- orthorhombic perovskite SmFeO3: GGA-PBE formation energy from the elements -2.4 eV per atom [measured: formation enthalpy -1355 kJ/mol, or -2.809 eV/atom (298.15 K, solid-state electrochemical cells and DSC)]
- Tl6SI4 (space group P4/mnc): GGA-PBEsol formation energy from the elements -0.5 eV per atom [measured: formation enthalpy -595 kJ/mol (at 298 K, by electromotive force measurements)]
- PrB6 (space group Pm-3m): HSEsol formation energy from the elements -0.5 eV per atom
- BaNd2CuO5 (space group P4/mbm): revPBE formation energy from the elements -2.4 eV per atom